First-principles data

r2SCAN meta-GGA gives Ti₂SiGeO₈ in Immm, #71 a cell volume per atom of 9 Å³ per atom. DFT (PBE) predicts that rhombohedral Sb in R-3m, #166 (+3.6% isotropic strain within the (0001) plane) has a lowest zone-center optical phonon frequency (negative if imaginary) of 71.36 cm^-1. DFT (PBE) predicts that ZrTi3N4 in C2/m (+2% biaxial strain in the (010) plane) has a mean density of states in a window of roughly ±0.2 eV centred on EF of 0.434 states/eV per atom, a strain energy of 12.29 meV/atom and a mean in-plane stress σ∥ (positive = tensile) of 9.484 GPa. DFT (PBE) gives ZrGeO₄ in P4/nbm, #125 a heat of formation of -2.4 eV atom⁻¹. MS2 predicts that a 2D slab of MoTe₂ has an EA of 3.8 eV. DFT (PBE) gives WMoTe₄ in Cc, #9 an orientationally averaged effective hole mass (harmonic average) of 1.448 m_e. r2SCAN+D3(BJ) predicts that Li₂CuBi in Fm-3m, #225 (under 16 GPa) has a mean density of states in a window of roughly ±0.2 eV centred on EF of 0.258 states/eV per atom and an average electron speed at the Fermi level of 8.357 10⁵ m/s. DFT (PBE) gives HoMn₄Al₈ in I4/mmm, #139 a heat of formation of -0.3 eV atom⁻¹. DFT (PBE) predicts that CuCd₂Zn₃O₆ in P3m1, #156 has a calculated bandgap energy of 0.0 eV. DFT (PBE) gives MgSiN₂ in R3m, #160 (+1.5% isotropic strain within the (0001) plane) a cell parameter a of 3.145 Å, a c-axis length of 15.90 Å, a density ρ of 2.941 g/cm^3, a ⟨dNN⟩ of 1.805 Å, a shortest Si nearest-neighbour distance of 1.649 Å and a distance from Si to its farthest first-shell neighbor of 1.649 Å. Experimentally, unstrained MgSiN2 (Pna21) has a density of 3.12 g/cm³ (X-ray density, X-ray powder diffraction). PET-OMat-S (machine-learned potential) predicts that GaN (+1.5% biaxial strain parallel to (0001), zero out-of-plane strain) (remark: without LO-TO splitting) has a highest-frequency Γ mode without LO–TO splitting of 650 cm^-1. In the lab, unstrained GaN (P63mc) shows a highest zone-centre phonon of 692 cm⁻¹ (300 K, inelastic x-ray scattering). DFT-LDA gives Pb3CdS4 in R-3m a cell volume per atom of 23 Å³ per atom.